First-principles data

monoclinic LiSrCaZnPN4 [#4]
functional: r²SCAN
V/N: 13.3 Å3/atom

Ti10Ge5N18 [Cm]
functional: r²SCAN
V/N: 10.8 Å3/atom

hexagonal Ca5CuV3O13 [#176]
functional: r²SCAN
V/N: 13.4 Å3/atom

cubic La4NiAg [#216]
functional: r²SCAN
V/N: 28.8 Å3/atom

CaInGaO4 [P4122]
functional: r²SCAN
V/N: 12.6 Å3/atom

Y3PuGe3 [R3c]
functional: r²SCAN
V/N: 25.0 Å3/atom

rhombohedral perovskite LaCoO3
functional: r2SCAN+U
V/N: 11.2 Å3/atom
experimental value: LaCoO3 (Pm-3m): volume 11.15 Å³/atom (diffraction)

tetragonal Bi9VO16 [#85]
functional: r²SCAN
V/N: 16.3 Å3/atom

orthorhombic CsW2O6 [#65]
functional: r²SCAN
V/N: 15.2 Å3/atom

tetragonal Ba3Cu2Se2F4 [#139]
functional: HSE06
V/N: 20.5 Å3/atom

hexagonal LiGaSn [#186]
functional: r²SCAN
V/N: 20.9 Å3/atom

Zn16Ge16AsN31 [P1]
functional: r²SCAN
V/N: 11.6 Å3/atom